Calculated properties

crystal, space group, method, energy of formation [eV/atom], expt.
tetragonal NiSi, I4/mmm, DFT-r2SCAN, -0.08, NiSi (Pnma): formation enthalpy -0.447 eV/atom
tetragonal La₃Co₄Si₂B₂I, I4̄m2, DFT-r2SCAN, -0.64, -